Simulation summary

Formula  Space group  Method  Result  measured
tetragonal F1 Tl1  #113  r²SCAN+rVV10  magnetic moment 0.0 μB per atom  -
epsilon-Zn(OH)$_{2}$  -  r²SCAN+rVV10  volume 10 Å³ per atom  volume = 10.66 Å³/atom (120 K, diffraction)
cubic H1 Lu1 O1  #216  r²SCAN+rVV10  formation energy -2.5 eV per atom  -
AgMoO2(AsO4)  Pbca  r²SCAN with independent particles and HSE06's gap, where absorption reaches 1 per μm  photon energy at which absorption reaches 1 per μm 3.02 eV  -
Zr2SnH  I4/mcm  r2SCAN  phonon-limited resistivity at 300 K 43 μΩ cm  -
orthorhombic Au1 K1 S1  #63  a calculation of effective masses (r²SCAN on HSE06's structure, without spin-orbit coupling)  electron mass in the lightest direction 0.44 mₑ; electron mass in the heaviest direction 1.62 mₑ; density-of-states mass of the electrons 1.45 mₑ; electrons' distance to the next band at their edge 0.53 eV; electrons' least distance to the next band, among the states near their edge 0.08 eV; mean hole mass 1.14 mₑ  -
orthorhombic Ra1 S1  #63  rev-vdW-DF2  formation energy -2.0 eV per atom  -
tetragonal Al1 La2 N1 O3  #107  r2SCAN  electronic permittivity by r2SCAN 5.42  -
cubic Mo1 Ti3  #225  PBE  density 6.00 g/cm³; energy above competing phases 51 meV/atom; cohesive energy 5.53 eV/atom; states at Fermi level 1.76 per eV per atom  -
tetragonal As4 Cd2 In2 K3  #119  r2SCAN  volume 29 Å³ per atom  -
Ga3IrTeS2  Cm  r²SCAN+rVV10  magnetic moment 0.0 μB per atom  -
trigonal Cd1 Tb2 Tl3  #156  PBEsol, Reuss's bound at 300 K  Reuss bulk modulus at 300 K by PBEsol 55.5 GPa  -